In4Se3S (P63mc), Cl substituting for S, 1 in 6 / r²SCAN+D3(BJ) / a-axis length: 3.998 Å / c-axis length: 33.46 Å / average of the 3 shortest interatomic distances from the doping site: 2.732 Å / change in cell volume per atom: 0.509 %
Mn-Fe-Co compound MnFe₄Co₂ (#160), zinc atom occupying a cobalt lattice site (site 1 of 2), 25% Zn / r²SCAN / a-axis length: 2.609 Å / c-axis length: 43.71 Å / average of the 12 shortest interatomic distances from the doping site: 2.613 Å / change in cell volume per atom: 2.090 %
orthorhombic perovskite scandium aluminate, lutetium atom occupying a scandium lattice site, 12.5% Lu / HSE / a-axis length: 5.230 Å / b lattice parameter: 7.220 Å / c-axis length: 4.947 Å / average of the 8 shortest interatomic distances from the doping site: 2.322 Å / change in cell volume per atom: 0.993 %
Sr2CaGa2Ge2 (Immm) / r²SCAN / a-axis length: 4.163 Å / b lattice parameter: 4.699 Å / c-axis length: 18.93 Å
calcium palladium silicide (Ca₂Pd₂Si) (#43), scandium atom occupying a calcium lattice site, 1 in 12 / r²SCAN / a-axis length: 9.854 Å / b lattice parameter: 15.17 Å / c-axis length: 5.552 Å / average of the 15 shortest interatomic distances from the doping site: 3.277 Å / change in cell volume per atom: -1.250 %
yttrium iridium rhodium germanide (Y₂IrRh₃Ge₄) (#21), silicon atom occupying a germanium lattice site (next to 1 Ge and 4 Rh), 1 in 12 / r²SCAN / a-axis length: 5.811 Å / b lattice parameter: 5.813 Å / c-axis length: 10.27 Å / average of the 5 shortest interatomic distances from the doping site: 2.387 Å / change in cell volume per atom: -0.557 %
Ca₃V₂O₈ (calcium orthovanadate) (#12), tellurium atom occupying a vanadium lattice site, 1 in 8 / HSE / a-axis length: 9.886 Å / b lattice parameter: 5.583 Å / c-axis length: 6.874 Å / average of the 4 shortest interatomic distances from the doping site: 1.901 Å / change in cell volume per atom: 0.226 %
In₂ZnSiO₆ (#148), tin atom occupying a silicon lattice site, 1 in 4 / r²SCAN / a-axis length: 5.330 Å / c-axis length: 13.31 Å / average of the 6 shortest interatomic distances from the doping site: 2.029 Å / change in cell volume per atom: 4.899 %
V-phase AlSc₂Si₂ / r²SCAN / a-axis length: 6.574 Å / c-axis length: 4.010 Å
PbPdO2 (Imma) / r²SCAN / a-axis length: 5.464 Å / b lattice parameter: 9.456 Å / c-axis length: 4.714 Å [experiment: a = 5.463, b = 9.46, c = 4.66 Å (diffraction, on the paper's own axes)]
Ca-Cu-Bi compound CaCuBi (#186), antimony atom occupying a bismuth lattice site, 1 in 8 / GGA-PBEsol / a-axis length: 4.563 Å / c-axis length: 7.609 Å / average of the 10 shortest interatomic distances from the doping site: 3.060 Å / change in cell volume per atom: -0.333 %
Ca-La-Rh compound CaLaRh₂ (#123) / r²SCAN / a-axis length: 4.803 Å / c-axis length: 3.650 Å
scandium aluminum oxide (Sc₃AlO₆) (#36), sulfur atom occupying an oxygen lattice site (site 2 of 4), 4.17% S / HSE / a-axis length: 8.348 Å / b lattice parameter: 10.57 Å / c-axis length: 5.096 Å / avg. dopant–NN distance: 2.164 Å / change in cell volume per atom: 3.692 %
barium tantalum tin oxide (Ba₃TaSn₂O₉) (#123), fluorine atom occupying an oxygen lattice site (site 4 of 4), 1 in 18 / r²SCAN / a-axis length: 4.168 Å / c-axis length: 12.73 Å / average of the 2 shortest interatomic distances from the doping site: 2.295 Å / change in cell volume per atom: 2.597 %
Nb-V-Au compound Nb₂VAu (#123), tantalum atom occupying a niobium lattice site, 12.5% Ta / r²SCAN / a-axis length: 3.245 Å / c-axis length: 6.342 Å / average of the 14 shortest interatomic distances from the doping site: 2.966 Å / change in cell volume per atom: -0.115 %
rhombohedral Sb (R-3m), Sc substituting for Sb, 3.12% Sc / r²SCAN / a-axis length: 4.326 Å / c-axis length: 11.52 Å / average of the 6 shortest interatomic distances from the doping site: 3.054 Å / change in cell volume per atom: -1.550 %